DFT results

When Ca2YCP (P4/mmm) is calculated with r2SCAN+rVV10, the near-Fermi-level density of states (DOS, window half-width ≈ 0.2 eV) is 0.119 states/eV per atom.
We ran PBE on NiPdSi2 (P21/m) (on the lattice of PtPdSi2) and found that its near-Fermi-level density of states (DOS, window half-width ≈ 0.2 eV) is 0.342 states/eV per atom.
When CdHgBiCl (P3m1) (under an applied pressure of 0.5 GPa) is calculated with PBEsol, the near-Fermi-level density of states (DOS, window half-width ≈ 0.2 eV) is 0.263 states/eV per atom.
We ran PBEsol on rock-salt ZrN (Fm-3m) and found that its near-Fermi-level density of states (DOS, window half-width ≈ 0.2 eV) is 0.324 states/eV per atom, its mean Fermi speed is 10.42 10⁵ m/s, its Hill-averaged shear modulus GH is 157.9 GPa, its isotropic Young's modulus in the Voigt–Reuss–Hill (VRH) scheme is 396.5 GPa, its elastic constant C11 is 583.4 GPa and its elastic constant C12 is 113.5 GPa. As measured, ZrN (Fm-3m) has a shear modulus of 160 GPa, a Young's modulus of 510 GPa (fcc), a C11 of 471 GPa (295 K, neutron scattering) and a C12 of 88 GPa (295 K, neutron scattering).
When K2BiNbS6 (P4/m) (under an applied pressure of 6 GPa) is calculated with PBE (remark: doubtful), the near-Fermi-level density of states (DOS, window half-width ≈ 0.2 eV) is 0.123 states/eV per atom.
We ran PBE on TiRuSi2 (Pmn21) and found that its near-Fermi-level density of states (DOS, window half-width ≈ 0.2 eV) is 0.614 states/eV per atom.
We ran WC on TaN (P63/mmc) and found that its near-Fermi-level density of states (DOS, window half-width ≈ 0.2 eV) is 0.258 states/eV per atom and its mean Fermi speed is 4.930 10⁵ m/s.
When C15 MgZn2 (Fd-3m) (under biaxial strain of -2% in the (001) plane) is calculated with PBEsol, the near-Fermi-level density of states (DOS, window half-width ≈ 0.2 eV) is 0.234 states/eV per atom and the avg. in-plane stress (+ = tension) is -3.237 GPa.
When TiGeSi (Fdd2) is calculated with PBEsol, the near-Fermi-level density of states (DOS, window half-width ≈ 0.2 eV) is 0.362 states/eV per atom.
We ran PBE on ZrTaSi2 (Pmmm) (under an applied pressure of 16 GPa) and found that its near-Fermi-level density of states (DOS, window half-width ≈ 0.2 eV) is 0.520 states/eV per atom.
We ran r2SCAN on CuBiS2 (P3m1) and found that its near-Fermi-level density of states (DOS, window half-width ≈ 0.2 eV) is 0.521 states/eV per atom and its mean Fermi speed is 3.480 10⁵ m/s.
When TaTi3Si4 (Pmmm) is calculated with WC, the near-Fermi-level density of states (DOS, window half-width ≈ 0.2 eV) is 0.578 states/eV per atom.
When rock-salt LaSb (+2% biaxial strain in (001), no Poisson relaxation) is calculated with PBE (remark: doubtful), the near-Fermi-level density of states (DOS, window half-width ≈ 0.2 eV) is 0.122 states/eV per atom.
When Fe2O3 (R-3c) is calculated with LAK, the near-Fermi-level density of states (DOS, window half-width ≈ 0.2 eV) is 0.796 states/eV per atom, the spin polarisation of the electronic states near the Fermi level is -33.55 % and the max. atomic spin moment ms is 2.379 μ_B. Experiment gives Fe2O3 (α, R-3c) an ordered moment of 4.9 μB (for Fe).
When NbWMo2 (Cmm2) (+3% [100] uniaxial strain) is calculated with PBEsol, the near-Fermi-level density of states (DOS, window half-width ≈ 0.2 eV) is 0.509 states/eV per atom and the mean Fermi speed is 6.698 10⁵ m/s.
When CoCuAl (Pmmm) is calculated with r2SCAN, the near-Fermi-level density of states (DOS, window half-width ≈ 0.2 eV) is 0.484 states/eV per atom, the spin polarisation of the electronic states near the Fermi level is -42.01 % and the max. atomic spin moment ms is 1.929 μ_B.
We ran PBEsol on Ge2Si (I4/mmm) and found that its near-Fermi-level density of states (DOS, window half-width ≈ 0.2 eV) is 0.428 states/eV per atom, its mean Fermi speed is 12.04 10⁵ m/s and its energy relative to the C2/m phase is 324.0 meV/atom.
When Ni3Cu3Si2 (Pmm2) is calculated with r2SCAN, the near-Fermi-level density of states (DOS, window half-width ≈ 0.2 eV) is 0.473 states/eV per atom.
We ran r2SCAN on Sr2HfMnO6 (P4/mmm) (remark: not the ground state; doubtful) and found that its near-Fermi-level density of states (DOS, window half-width ≈ 0.2 eV) is 0.086 states/eV per atom and its spin polarisation of the electronic states near the Fermi level is -14.03 %.
When Bi2RuAlO6 (P4/mmm) (under an applied pressure of 8 GPa) is calculated with PBEsol+U, the near-Fermi-level density of states (DOS, window half-width ≈ 0.2 eV) is 0.391 states/eV per atom, the spin polarisation of the electronic states near the Fermi level is -3.72 % and the max. atomic spin moment ms is 0.540 μ_B.
When HfAs (Fm-3m) is calculated with PBEsol, the near-Fermi-level density of states (DOS, window half-width ≈ 0.2 eV) is 0.448 states/eV per atom and the mean Fermi speed is 8.364 10⁵ m/s.
We ran WC on a two-dimensional crystal of YH and found that its near-Fermi-level density of states (DOS, window half-width ≈ 0.2 eV) is 0.938 states/eV per atom.
We ran LDA (VWN) on ZrHfN2 (P-6m2) (cell parameters taken from ZrTiN2) and found that its near-Fermi-level density of states (DOS, window half-width ≈ 0.2 eV) is 0.228 states/eV per atom.
When Nb5C2N3 (Immm) (under biaxial strain of +1.2% in the (001) plane) is calculated with PBE, the near-Fermi-level density of states (DOS, window half-width ≈ 0.2 eV) is 0.429 states/eV per atom, the strain energy is 4.960 meV/atom and the avg. in-plane stress (+ = tension) is 6.156 GPa.